First-principles data

In experiments on Cl2Fe (R-3m), a = 3.58, c = 17.55 Å (CdCl2 type, X-ray powder diffraction). At the rVV10 level, lawrencite (Cl₂Fe) (R3̄m, rhombohedral) shows an a of 3.540 Å and a c-axis length of 17.418 Å. In experiments on MgBr2 (P-3m1), a = 3.81, c = 6.26 Å (CdI2 type). At the PBE0 level, MgBr2 (P-3m1) shows an a of 3.853 Å and a c-axis length of 7.155 Å. In experiments on NiO4W (P2/c), a = 4.599, b = 5.661, c = 4.907 Å (powder, on the paper's own axes). At the vdW-DF3-opt2 level, monoclinic NiO₄W shows an a of 4.548 Å, a cell parameter along the b axis of 5.657 Å, a c-axis length of 4.920 Å and an interaxial angle β of 89.88 degrees. As measured, BaMn2P2 (I4/mmm) has a = 4.038, c = 13.065 Å (ThCr2Si2-type tetragonal, 300 K, powder XRD). According to AM05, BaMn₂P₂ (I4/mmm, tetragonal) has an a of 3.753 Å and a c-axis length of 12.581 Å. When CaNb2O6 (Pbcn) is measured, a = 14.94, b = 5.73, c = 5.22 Å (single crystal, single-crystal X-ray photographs, on the paper's own axes). At the r2SCAN+rVV10 level, fersmite (CaNb₂O₆) shows an a of 14.968 Å, a cell parameter along the b axis of 5.726 Å and a c-axis length of 5.206 Å. According to r2SCANh, H₃InO₃ (R3̄, rhombohedral) has an a of 11.306 Å and a c-axis length of 6.849 Å. In experiments on PdAl (Pm-3m), a = 3.05 Å (CsCl type). According to MS2, B2 PdAl (Pm-3m) has an a of 3.045 Å. When Ag3Ba4Ge20 (Pm-3n) is measured, a = 10.84 Å (diffraction). According to revPBE+D3, Ag₃Ba₄Ge₂₀ (Pm3̄n, cubic) has an a of 10.827 Å.